First-principles data

Formula  Space group  Case  experiment  Functional  Remark  Result
TiNbO4  I-4m2  (100) surface, 7.8 Å film  -  SevenNet-l3i5 (machine-learned potential)  -  specific surface energy 0.61 J/m^2
15R-SiC  #160  -  band gap = 3.02 eV (15R, 0 K, indirect)  B3LYP  -  computed widest DOS gap near the Fermi level E$_F$ 3.619 eV; computed energy separation between the highest filled and lowest empty states 3.619 eV
Cd$_3$HgZnTe$_5$  #8  -  -  Stillinger-Weber (force field)  -  polycrystalline shear modulus in the Voigt-Reuss-Hill approximation 18.80 GPa; polycrystalline Young's modulus (Hill) 49.45 GPa
Ba$_2$PtH$_6$ (110)  #64  film 5.4 angstroms in thickness  -  HSE06  -  computed minimum direct band gap 2.940 eV
galena (PbS)  -  -  volume = 26.06 Å³/atom (250 K, diffraction)  TPSS  -  average volume per atom 26.7 A^3/atom
In$_5$As$_3$Sb$_2$  #160  -  -  MACE-MPA-0+D3(BJ) (machine-learned potential)  -  polycrystalline shear modulus in the Voigt-Reuss-Hill approximation 17.09 GPa; polycrystalline Young's modulus (Hill) 45.95 GPa; single-crystal elastic constant C11 79.63 GPa; single-crystal elastic constant C12 37.93 GPa; single-crystal elastic constant C13 32.02 GPa; single-crystal elastic constant C33 80.40 GPa
Ge$_2$Si$_3$ (001)  #12  H-terminated 10.7 Å slab  -  PBE  -  ionisation energy 4.88 eV
Mg$_3$ZnO$_4$  #187  neutral $\mathrm{Zn_{i}}$, 32 atoms per supercell, pure elements as reference  -  LDA  doubtful: it includes the strain energy of another functional's geometry  E$_f$ 4.49 eV
Ti$_4$Nb$_3$Al$_9$  #123  neutral $\mathrm{V_{Al}}$ (next to 8 Al and 4 Ti), 32 atoms per supercell, pure elements as reference  -  PBE  doubtful: it includes the strain energy of another functional's geometry  E$_f$ 1.18 eV
In$_3$AlGa$_2$S$_3$Se$_3$  -  2D sheet  -  PBE  doubtful  ionisation energy 5.57 eV
zinc-blende SiGe (110)  -  H-terminated 7.9 Å slab  -  PBE  -  CBM depth below vacuum 3.35 eV
Ni$_6$In$_2$BiSb  #25  -  -  PBE  -  computed electronic band gap 0.00 eV
Ga$_2$TeSe  #164  2D sheet, 1L nanosheet  -  PBE+D3(BJ)  doubtful  CBM depth below vacuum 4.16 eV
In$_3$GaAs$_4$  #160  $\mathrm{Sn_{In}}$ (site 3 of 3), substituted fraction x = 1/12  -  PBE  -  computed energy separation between the highest filled and lowest empty states 0.000 eV
rhombohedral BiFeO3  R3c  Sn substituting for Bi, 1 in 6  -  PBE  -  length of lattice vector a 5.573 Å; c 14.11 Å; average of the 6 shortest interatomic distances from the doping site 2.162 Å; volume change per atom -1.244 %
YAlN$_2$  #123  -  -  PBEsol  -  computed electronic band gap 0.52 eV
Ge$_2$SSe  #31  -  -  rev-vdW-DF2  -  polycrystalline shear modulus in the Voigt-Reuss-Hill approximation 20.24 GPa; polycrystalline Young's modulus (Hill) 49.27 GPa; Poisson's ratio from the Hill-averaged bulk and shear moduli 0.217
FePd$_3$  #47  -  FePd3 (Pm-3m): formation enthalpy = -63.99 kJ/mol, or -0.1658 eV/atom (high-temperature direct synthesis calorimetry)  MACE-MPA-0 (machine-learned potential)  -  formation energy from the elements -0.08 eV atom⁻¹
NiAl  -  (110) film, about 10 Å thick, with Sn for the outermost Al  -  WC  -  DOS within ~0.2 eV of E$_F$ 0.546 states/eV per atom
Ge$_3$C  #187  -  -  PBE  -  average volume per atom 18.1 A^3/atom
Mg$_2$AsI (11$\bar{2}$0)  #160  film 4.5 angstroms in thickness  -  PET-OMat-S (machine-learned potential)  -  specific surface energy 0.24 J/m^2
InSe  -  $\mathrm{Sn_{In}}$ in a sheet, substituted fraction x = 1/24  -  PBE  -  E$_{vac}$ − E$_F$ 4.25 eV
TlGa$_3$Ge$_4$Te$_4$  #8  2D sheet, 2 ML  -  PBE+D3(BJ)  doubtful  CBM depth below vacuum 4.42 eV
Cd$_3$Br$_4$Cl$_2$  #2  2D sheet, 2 ML  -  r²SCAN+D4  -  CBM depth below vacuum 3.85 eV
HfSnTe₃S  #6  neutral tellurium vacancy (site 3 of 3), supercell size: 24 atoms  -  r²SCAN+D3(BJ)  -  mean radial shift ⟨Δr⟩ of the defect's first neighbours (negative if inward) 0.197 Å; maximum atomic displacement in the host lattice 0.331 Å
ZrHfC$_2$ (10$\bar{1}$0)  #166  film 3.8 angstroms in thickness  -  LDA  -  CBM depth below vacuum 3.58 eV
Bi$_3$SbTe$_6$  #8  neutral $\mathrm{Te_{i}}$, 30-site supercell  -  optB88-vdW  -  computed widest DOS gap near the Fermi level E$_F$ 0.344 eV; computed energy separation between the highest filled and lowest empty states 0.344 eV
sphalerite-type CdSe (110)  -  film 13.1 angstroms in thickness  -  PBE  -  average nearest-neighbor distance 2.635 Å; film thickness measured between the outermost atomic centers 11.32 Å; minimum distance between any two atoms 2.610 Å
W$_2$Ga$_5$ (100)  #127  film 13.6 angstroms in thickness  -  PBEsol  -  E$_{vac}$ − E$_F$ 4.67 eV
1T-HfSe$_2$  #164  2D sheet, 1L nanosheet  -  LDA  -  CBM depth below vacuum 5.28 eV
Hf$_2$Zr$_2$CN$_3$  #166  $\mathrm{Sn_{Zr}}$, substituted fraction x = 1/8  -  rev-vdW-DF2  doubtful: it includes the strain energy of another functional's geometry  ΔE$_{sub}$ 6.77 eV
cristobalite-type BAsO$_4$ (100)  -  film 4.6 angstroms in thickness  -  PBE+D3(BJ)  -  computed electronic band gap 2.77 eV